1. VLiC2O6 (R-3): DFT-HSE06 calculated band gap 3.12 eV
2. MgPb3SnTe5 (R3m), R3m order with 21% unlike pairs: DFT-HSE06 calculated band gap 0.81 eV
3. TaTe2 (R-3m): DFT (LDA) calculated band gap 0.00 eV; vs experiment: TaTe2 (C2/m): band gap 0 eV (metallic, no gap)
4. As4Te3 (R-3m), under biaxial strain of +0.8% in the (0001) plane: OFR2 calculated band gap 0.00 eV